Computed values

compound  space group  case  theory  remark  result  measured
Al3InP3As  Pmm2  neutral antisite phosphorus on the indium sublattice, 32-atom cell  GW (G₀W₀@r2SCAN)  -  theoretical largest spacing between adjacent energy levels near the Fermi level 0.721 eV  -
Cd3MgTe4  I-42m  substitutional zinc impurity at the cadmium site (site 1 of 2), 1 in 12  HSE  -  theoretical largest spacing between adjacent energy levels near the Fermi level 1.979 eV; theoretical gap between the highest occupied and lowest unoccupied levels 1.979 eV  -
Al3InP2As2  P3m1  -  r²SCAN  -  theoretical largest spacing between adjacent energy levels near the Fermi level 1.884 eV; theoretical gap between the highest occupied and lowest unoccupied levels 1.884 eV  -
KGaPH  P3m1  As substituting for P, 1 in 9  GW (G₀W₀@r2SCAN)  -  theoretical largest spacing between adjacent energy levels near the Fermi level 2.994 eV; theoretical gap between the highest occupied and lowest unoccupied levels 2.994 eV  -
Sn3Se3S  -  neutral antisite tin on the selenium sublattice (2-fold site) in a sheet, 28-atom cell  N12-SX  -  theoretical largest spacing between adjacent energy levels near the Fermi level 0.627 eV; theoretical gap between the highest occupied and lowest unoccupied levels 0.627 eV  -
ThNa2F6  P-31m  -  DFT-LDA  -  theoretical largest spacing between adjacent energy levels near the Fermi level 6.676 eV; theoretical gap between the highest occupied and lowest unoccupied levels 6.676 eV  -
stannite Cu2ZnSiTe4  I-42m  Nb substituting for Si, 1 in 4  HISS  -  theoretical largest spacing between adjacent energy levels near the Fermi level 1.313 eV; theoretical gap between the highest occupied and lowest unoccupied levels 1.313 eV; total magnetization of the cell 1 μ_B; maximum local spin moment 0.865 μ_B  undoped Cu2ZnSiTe4 (tetragonal, I-42m): band gap 1.47 eV
Ga6As5Sb  P3m1  -  HSE  -  theoretical largest spacing between adjacent energy levels near the Fermi level 0.361 eV; theoretical gap between the highest occupied and lowest unoccupied levels 0.361 eV  -
M-fergusonite NbLuO4  -  substitutional bromine impurity at the oxygen site (4-fold site), 1 in 16  GGA-PBEsol  -  theoretical largest spacing between adjacent energy levels near the Fermi level 3.073 eV; theoretical gap between the highest occupied and lowest unoccupied levels 0.081 eV  -
sinoite (Si2N2O)  -  substitutional ruthenium impurity at the silicon site, 25% Ru  evGW0@r2SCAN  -  theoretical largest spacing between adjacent energy levels near the Fermi level 2.398 eV; theoretical gap between the highest occupied and lowest unoccupied levels 2.398 eV  -
Mo2AlTlO8  P-3m1  -  GW (G₀W₀@r2SCAN)  -  theoretical largest spacing between adjacent energy levels near the Fermi level 6.429 eV; theoretical gap between the highest occupied and lowest unoccupied levels 6.429 eV  -
Cd5ZnSTe5  Pmm2  -  DD-PBE0+SOC  -  theoretical largest spacing between adjacent energy levels near the Fermi level 0.889 eV; theoretical gap between the highest occupied and lowest unoccupied levels 0.889 eV  -
MgCd2ZnSe4  Pm  -  v2-sregTM  -  theoretical largest spacing between adjacent energy levels near the Fermi level 1.420 eV; theoretical gap between the highest occupied and lowest unoccupied levels 1.420 eV  -
CdPb2STe2  P-3m1  -  HSE  -  theoretical largest spacing between adjacent energy levels near the Fermi level 0.756 eV; theoretical gap between the highest occupied and lowest unoccupied levels 0.756 eV  -
Sn3Pb3S4Se2  P-1  neutral antisite sulfur on the lead sublattice (site 2 of 2), 36-atom cell  HSE  -  theoretical largest spacing between adjacent energy levels near the Fermi level 0.655 eV; theoretical gap between the highest occupied and lowest unoccupied levels 0.655 eV  -
TaRbP2O8  C2/m  substitutional fluorine impurity at the oxygen site (site 2 of 3), 1 in 24  HSE  -  theoretical largest spacing between adjacent energy levels near the Fermi level 4.471 eV; theoretical gap between the highest occupied and lowest unoccupied levels 0.204 eV; total magnetization of the cell 1 μ_B; maximum local spin moment 0.229 μ_B  -
In2YCsCl6  R3  -  HSE  -  theoretical largest spacing between adjacent energy levels near the Fermi level 4.347 eV; theoretical gap between the highest occupied and lowest unoccupied levels 4.347 eV  -
AlIn2As3  P1  -  r2SCANh  -  theoretical largest spacing between adjacent energy levels near the Fermi level 1.248 eV; theoretical gap between the highest occupied and lowest unoccupied levels 1.248 eV  -
ζ-Nb2O5  -  substitutional yttrium impurity at the niobium site, 12.5% Y  DSH  doubtful: the cells may be in different spin or electronic states, so their differences needn't come from the stated change  theoretical largest spacing between adjacent energy levels near the Fermi level 1.823 eV; theoretical gap between the highest occupied and lowest unoccupied levels 1.520 eV  Nb2O5 (phase not stated): band gap 3.4 eV (n-type)
NbAg3S2Se2  Cmm2  -  HSE  -  theoretical largest spacing between adjacent energy levels near the Fermi level 2.332 eV; theoretical gap between the highest occupied and lowest unoccupied levels 2.332 eV  -
rhombohedral TiBaO3  -  -  HSE  -  theoretical largest spacing between adjacent energy levels near the Fermi level 3.810 eV; theoretical gap between the highest occupied and lowest unoccupied levels 3.810 eV  TiBaO3 (P4mm): band gap 3.2 eV
HgCdMg2Se4  I-42m  substitutional bismuth impurity at the selenium site, 1 in 16  HSE  -  theoretical largest spacing between adjacent energy levels near the Fermi level 0.333 eV; theoretical gap between the highest occupied and lowest unoccupied levels 0.000 eV  -
MgCd3Zn2O6  Cm  Al substituting for Zn (site 1 of 2), 1 in 4  HSE  -  theoretical largest spacing between adjacent energy levels near the Fermi level 1.521 eV; theoretical gap between the highest occupied and lowest unoccupied levels 0.000 eV  -
Sc4In2AlN7  C2/m  Pb substituting for Sc (site 2 of 2), 1 in 8  rev-vdW-DF2  -  theoretical largest spacing between adjacent energy levels near the Fermi level 0.717 eV; theoretical gap between the highest occupied and lowest unoccupied levels 0.000 eV  -